{"formula": "SnSi₇", "sg": "P3m1", "xc": "PBEsol", "DOS near EF (about ±0.2 eV) [states/eV per atom]": 0.108, "Hill shear modulus [GPa]": 45.86, "VRH-averaged elastic modulus E [GPa]": 116.1, "second-order elastic constant C11 [GPa]": 143.8, "second-order elastic constant C12 [GPa]": 63.06, "second-order elastic constant C13 [GPa]": 35.19}
{"formula": "alpha-Pt₂Si", "case": "(001) in-plane biaxial strain of -3%", "xc": "PW91", "DOS near EF (about ±0.2 eV) [states/eV per atom]": 0.242, "mean Fermi speed [10⁵ m/s]": 11.70}
{"formula": "D022-TiGa₃", "case": "(001) in-plane biaxial strain of +0.5%", "xc": "r²SCAN", "DOS near EF (about ±0.2 eV) [states/eV per atom]": 0.343, "mean Fermi speed [10⁵ m/s]": 5.866, "E_strain [meV atom⁻¹]": 0.689, "average of the two in-plane principal stresses (tension taken as positive) [GPa]": 1.359}
{"formula": "NbW3", "sg": "Pm-3m", "case": "on the lattice of NbIr3", "xc": "PBE", "DOS near EF (about ±0.2 eV) [states/eV per atom]": 1.281, "mean Fermi speed [10⁵ m/s]": 3.988, "second-order elastic constant C12 [GPa]": 563.7, "second-order elastic constant C44 [GPa]": -197.2}
{"formula": "TaWSi₄", "sg": "P4/mmm", "xc": "RPBE", "DOS near EF (about ±0.2 eV) [states/eV per atom]": 0.219}
{"formula": "Pt₂Ga₃", "sg": "P-3m1", "case": "(0001) in-plane biaxial strain of +1.5%", "xc": "PBEsol", "DOS near EF (about ±0.2 eV) [states/eV per atom]": 0.226, "free-carrier plasma energy averaged over all directions [eV]": 5.219, "ħω_p,ab [eV]": 5.588, "Drude plasma energy ħω_p along the c axis [eV]": 4.388, "directionally averaged resistivity–mean free path product [10⁻¹⁶ Ω m²]": 16.44, "ρ0λ within the basal plane [10⁻¹⁶ Ω m²]": 14.94}
{"formula": "RuCoSi₂", "sg": "P4/mmm", "xc": "AM05", "DOS near EF (about ±0.2 eV) [states/eV per atom]": 0.450, "mean Fermi speed [10⁵ m/s]": 3.912}
{"formula": "In", "sg": "I4/mmm", "xc": "r²SCAN", "DOS near EF (about ±0.2 eV) [states/eV per atom]": 0.424, "mean Fermi speed [10⁵ m/s]": 15.78, "free-carrier plasma energy averaged over all directions [eV]": 10.85, "ħω_p,ab [eV]": 11.06, "Drude plasma energy ħω_p along the c axis [eV]": 10.42, "directionally averaged resistivity–mean free path product [10⁻¹⁶ Ω m²]": 7.049, "observed": "plasma energy = 10.9 eV (unrestricted Drude plus two-Lorentz fit)"}
{"formula": "WCSi", "sg": "I4mm", "xc": "revPBE", "DOS near EF (about ±0.2 eV) [states/eV per atom]": 0.485, "mean Fermi speed [10⁵ m/s]": 4.963}
{"formula": "HfTiCN", "sg": "P3m1", "xc": "WC", "DOS near EF (about ±0.2 eV) [states/eV per atom]": 0.395, "mean Fermi speed [10⁵ m/s]": 4.093}
{"formula": "Be", "sg": "P63/mmc", "case": "+1.2% uniaxial strain along [0001]", "xc": "optB88-vdW", "DOS near EF (about ±0.2 eV) [states/eV per atom]": 0.057, "free-carrier plasma energy averaged over all directions [eV]": 5.441, "ħω_p,ab [eV]": 5.806, "Drude plasma energy ħω_p along the c axis [eV]": 4.626, "directionally averaged resistivity–mean free path product [10⁻¹⁶ Ω m²]": 20.77, "ρ0λ within the basal plane [10⁻¹⁶ Ω m²]": 18.78}
{"formula": "LaCdGe", "sg": "P6₃/mmc", "case": "at the lattice parameters of LaAuGe", "xc": "PBE", "DOS near EF (about ±0.2 eV) [states/eV per atom]": 0.725}
{"formula": "epsilon-TiH2", "sg": "I4/mmm", "xc": "LDA", "DOS near EF (about ±0.2 eV) [states/eV per atom]": 0.372, "Hill shear modulus [GPa]": 27.21, "VRH-averaged elastic modulus E [GPa]": 77.25, "second-order elastic constant C11 [GPa]": 250.6, "second-order elastic constant C12 [GPa]": 117.2, "second-order elastic constant C13 [GPa]": 134.8}
{"formula": "silver subfluoride (Ag₂F)", "case": "uniaxial strain ∥ [1-100]: -1%", "xc": "PBE", "DOS near EF (about ±0.2 eV) [states/eV per atom]": 0.119}
{"formula": "hcp Zn", "sg": "P63/mmc", "case": "+4.5% biaxial strain in the (11-20) plane, other dimensions held", "xc": "PW91", "DOS near EF (about ±0.2 eV) [states/eV per atom]": 0.234, "mean Fermi speed [10⁵ m/s]": 13.10, "free-carrier plasma energy averaged over all directions [eV]": 9.027, "directionally averaged resistivity–mean free path product [10⁻¹⁶ Ω m²]": 9.000, "observed": "unstrained Zn (P63/mmc): plasma energy = 10 eV"}
{"formula": "NbVB", "sg": "P3m1", "case": "at the lattice parameters of NbVC", "xc": "AM05", "DOS near EF (about ±0.2 eV) [states/eV per atom]": 0.701, "mean Fermi speed [10⁵ m/s]": 3.518}